According to DFT (PBEsol), BN (F-43m) (+1.5% equibiaxial strain in (001)) has a density of 3.432 g/cm³, a mean distance to the nearest neighbour of 1.574 Å, a shortest distance from B to its first shell of neighbours of 1.574 Å, a longest distance from B to its first shell of neighbours of 1.574 Å and a strain normal to the (001) plane of -0.695 %. When unstrained BN (cubic (borazon), F-43m) is measured, the density is 3.45 g/cm³ (single crystal).

At the DFT (PBEsol) level, B2 YAu shows a density of 10.64 g/cm³, a mean distance to the nearest neighbour of 3.072 Å, a lattice constant a of 3.547 Å and a mean distance from the Y site to its 8 nearest neighbours of 3.072 Å. As measured, it has a = 3.559 Å (diffraction).

At the DFT (PBEsol) level, InGa3P4 (P-4m2) shows a density of 4.359 g/cm³, a mean distance to the nearest neighbour of 2.383 Å, a lattice constant a of 3.914 Å, a lattice constant c of 11.14 Å and a mean distance from the P site to its 4 nearest neighbours of 2.403 Å.

At the r2SCAN meta-GGA level, CaGaO (P4/nmm) shows a density of 4.228 g/cm³, a mean distance to the nearest neighbour of 2.442 Å, a lattice constant a of 3.332 Å, a lattice constant c of 8.901 Å and a mean distance from the O site to its first shell of neighbours of 2.354 Å.

According to DFT (PBEsol), Mg4Ag3AuSb4 (P-43m) has a density of 6.788 g/cm³, a mean distance to the nearest neighbour of 2.775 Å, a lattice constant a of 6.466 Å, a mean distance from Ag to its 8 nearest neighbours of 2.803 Å and a mean distance from Au to its 8 nearest neighbours of 2.790 Å.

At the DFT (PBEsol) level, CuAlSe2 (R-3m) shows a density of 4.753 g/cm³, a mean distance to the nearest neighbour of 2.318 Å, a lattice constant a of 3.731 Å, a lattice constant c of 21.60 Å and a mean distance from the Se site to its 4 nearest neighbours of 2.470 Å. As measured, CuAlSe2 (chalcopyrite, I-42d) has a density of 4.7 g/cm³.

At the DFT (PBEsol) level, AlB2-type HfB2 shows a density of 11.36 g/cm³, a mean distance to the nearest neighbour of 2.037 Å, a lattice constant a of 3.128 Å, a lattice constant c of 3.454 Å and a mean distance from the Hf site to its 12 nearest neighbours of 2.499 Å. Experiment gives it a density of 11.2 g/cm³ (hexagonal, theoretical density) and a = 3.14, c = 3.48 Å (powder).

At the DFT (PBEsol) level, 3R-InCuO2 shows a density of 6.449 g/cm³, a mean distance to the nearest neighbour of 1.911 Å, a lattice constant a of 3.296 Å, a lattice constant c of 17.27 Å and a mean distance from the In site to its 6 nearest neighbours of 2.176 Å. In experiments on InCuO2 (R-3m), a = 3.29, c = 17.39 Å (3-layer polytype, powder).

According to DFT (PBEsol), bcc Ta has a density of 17.00 g/cm³, a mean distance to the nearest neighbour of 2.843 Å, a lattice constant a of 3.282 Å and a mean distance from the Ta site to its 8 nearest neighbours of 2.843 Å. As measured, it has a density of 16.6 g/cm³ (cubic) and a = 3.306 Å (bcc, 293 K).

According to DFT (PBEsol), ZrRu3 (Pm-3m) has a density of 10.95 g/cm³, a mean distance to the nearest neighbour of 2.766 Å, a lattice constant a of 3.911 Å and a mean distance from the Ru site to its 12 nearest neighbours of 2.766 Å.

At the DFT (PBEsol) level, zinc-blende ZnS (F-43m) shows a density of 4.224 g/cm³, a mean distance to the nearest neighbour of 2.317 Å, a lattice constant a of 5.351 Å and a mean distance from the Zn site to its 4 nearest neighbours of 2.317 Å. Experimentally, it has a density of 4.1 g/cm³ (β (cubic), theoretical density) and a = 5.409 Å (cubic).

At the r2SCAN meta-GGA level, BeWO4 (F-43m) shows a density of 3.550 g/cm³, a mean distance to the nearest neighbour of 1.642 Å, a lattice constant a of 7.833 Å and a mean distance from the W site to its 4 nearest neighbours of 1.777 Å.

At the r2SCAN meta-GGA level, zincblende SnGe (-0.8% equibiaxial strain in (001)) shows a density of 5.577 g/cm³, a mean distance to the nearest neighbour of 2.645 Å, a shortest distance from Sn to its first shell of neighbours of 2.645 Å, a longest distance from Sn to its first shell of neighbours of 2.645 Å and a strain normal to the (001) plane of 0.669 %.

At the DFT (PBEsol) level, C15 Laves phase BaPd2 (Fd-3m) shows a density of 9.439 g/cm³, a mean distance to the nearest neighbour of 2.953 Å, a lattice constant a of 7.899 Å and a mean distance from the Pd site to its 6 nearest neighbours of 2.793 Å. As measured, it has a = 7.953 Å (powder).

According to DFT (PBEsol), HfNbCN (I41md) has a density of 10.93 g/cm³, a mean distance to the nearest neighbour of 2.211 Å, a lattice constant a of 4.479 Å, a lattice constant c of 9.007 Å and a mean distance from the Hf site to its 6 nearest neighbours of 2.240 Å.

According to DFT (PBEsol), 3C-SiC (+3% equibiaxial strain in (110)) has a density of 3.061 g/cm³, a mean distance to the nearest neighbour of 1.903 Å, a shortest distance from C to its first shell of neighbours of 1.903 Å, a longest distance from C to its first shell of neighbours of 1.935 Å and a strain normal to the (110) plane of -0.775 %. In experiments on unstrained SiC (β, cubic, F-43m), the density is 3.21 g/cm³ (theoretical).

According to DFT (PBEsol), Cs3NaCl4 (Pm-3m) has a density of 3.078 g/cm³, a mean distance to the nearest neighbour of 3.362 Å, a lattice constant a of 6.724 Å, a mean distance from Na to its 6 nearest neighbours of 3.362 Å and a mean distance from Cs to its 6 nearest neighbours of 3.362 Å.

According to DFT (PBEsol), K4HI3 (Pm-3m) has a density of 2.759 g/cm³, a mean distance to the nearest neighbour of 3.434 Å, a lattice constant a of 6.867 Å, a mean distance from I to its 6 nearest neighbours of 3.434 Å and a mean distance from H to its 6 nearest neighbours of 3.434 Å.

At the r2SCAN meta-GGA level, TaMoN2 (P63/mmc) shows a density of 12.17 g/cm³, a mean distance to the nearest neighbour of 2.193 Å, a lattice constant a of 2.895 Å, a lattice constant c of 11.46 Å and a mean distance from the Ta site to its 6 nearest neighbours of 2.185 Å.

According to r2SCAN meta-GGA, Ruddlesden-Popper Ba2ZrO4 (I4/mmm) has a density of 6.016 g/cm³, a mean distance to the nearest neighbour of 2.256 Å, a lattice constant a of 4.197 Å, a lattice constant c of 13.47 Å and a mean distance from the Zr site to its 6 nearest neighbours of 2.106 Å. Measurements on Ba2ZrO4 (I4/mmm) find a = 4.205, c = 13.587 Å (diffraction).

According to DFT (PBEsol), V (Im-3m) (-1% equibiaxial strain in (001)) has a density of 6.585 g/cm³, a mean distance to the nearest neighbour of 2.556 Å, a shortest distance from V to its first shell of neighbours of 2.556 Å, a longest distance from V to its first shell of neighbours of 2.556 Å and a strain normal to the (001) plane of 1.147 %. In the lab, unstrained V (bcc, Im-3m) shows a density of 6.11 g/cm³.

At the DFT (PBEsol) level, Ca3PCl3 perovskite (+1.5% equibiaxial strain in (001)) shows a density of 2.341 g/cm³, a mean distance to the nearest neighbour of 2.810 Å, a shortest distance from P to its first shell of neighbours of 2.802 Å, a longest distance from P to its first shell of neighbours of 2.855 Å and a strain normal to the (001) plane of -0.386 %.

According to DFT (PBEsol), L10 PdZn (P4/mmm) has a density of 10.41 g/cm³, a mean distance to the nearest neighbour of 2.625 Å, a lattice constant a of 2.867 Å, a lattice constant c of 3.335 Å and a mean distance from the Pd site to its 12 nearest neighbours of 2.705 Å. Experimentally, it has a = 2.899, c = 3.346 Å (diffraction).

According to DFT (PBEsol), In2BPAs2 (I-4m2) has a density of 5.332 g/cm³, a mean distance to the nearest neighbour of 2.358 Å, a lattice constant a of 3.874 Å, a lattice constant c of 17.49 Å and a mean distance from the B site to its 4 nearest neighbours of 2.220 Å.